We ran PET-OMat-S (machine-learned potential) on Lu2SbBi (space group R-3m) (remark: without LO-TO splitting) and found that its highest-frequency Γ mode without LO–TO splitting is 126 1/cm.
We ran PET-OMAD-S (machine-learned potential) on Au2ClBr (space group P4/mmm) (remark: without LO-TO splitting) and found that its highest-frequency Γ mode without LO–TO splitting is 201 1/cm.
We ran PET-OMAD-S (machine-learned potential) on an atomically thin sheet of GeBiSbTe4 (+1% in-plane biaxial strain) (remark: without LO-TO splitting) and found that its highest-frequency Γ mode without LO–TO splitting is 172 1/cm.
When YInO3 (space group R32) is calculated with MACE-MPA-0 (machine-learned potential) (remark: without LO-TO splitting), the highest-frequency Γ mode without LO–TO splitting is 556 1/cm. Experimentally, YInO3 (P63cm) has a highest zone-centre phonon of 611 cm⁻¹ (powder, 295 K, Raman).
We ran GGA-PBEsol on ordered Cd0.5Zn0.5Ga2O4 (space group F-43m) (remark: without LO-TO splitting) and found that its highest-frequency Γ mode without LO–TO splitting is 737 1/cm.
We ran GGA-PBE on B2PN (space group P-4m2) (remark: without LO-TO splitting) and found that its highest-frequency Γ mode without LO–TO splitting is 897 1/cm.
When Cd2PdIn (space group F-43m) is calculated with MACE-MPA-0 (machine-learned potential) (remark: without LO-TO splitting), the highest-frequency Γ mode without LO–TO splitting is 123 1/cm.
We ran PET-MAD-S 1.6 (machine-learned potential) on an atomically thin sheet of FeTaSe4 (uniaxially strained by +3.6% along a shortest lattice vector, transverse dimensions unchanged) (remark: without LO-TO splitting) and found that its highest-frequency Γ mode without LO–TO splitting is 307 1/cm.
When ordered HfSe1.75Te0.25 (space group Cm) is calculated with optB88-vdW (remark: without LO-TO splitting), the highest-frequency Γ mode without LO–TO splitting is 213 1/cm.
We ran GGA-PBE on ordered Cd0.5Zn0.5S0.5Se0.5 (space group P3m1) ((0001) in-plane biaxial strain of +1%) (remark: without LO-TO splitting) and found that its highest-frequency Γ mode without LO–TO splitting is 262 1/cm.
We ran Stillinger-Weber (force field) on an atomically thin sheet of ordered W0.5Mo0.5S2 (remark: without LO-TO splitting) and found that its highest-frequency Γ mode without LO–TO splitting is 498 1/cm.
When NaSbTe2 (space group P3m1) is calculated with GGA-PBEsol (remark: without LO-TO splitting), the highest-frequency Γ mode without LO–TO splitting is 181 1/cm.